[PBEsol+SOC] CoNi (C2/m): density of states within about 0.2 eV of the Fermi level = 1.112 states/eV per atom, largest spin moment on one atom = 1.678 μB, largest orbital moment on one atom, in size = 0.071 μB [measured: CoNi (alloy, Fm-3m): ordered moment = 1.8 μB (for Co, neutron diffuse scattering)]
[r2SCAN meta-GGA] cubic Li3Ga (Fm-3m): density of states within about 0.2 eV of the Fermi level = 0.373 states/eV per atom, mean Fermi velocity = 8.596 10⁵ m/s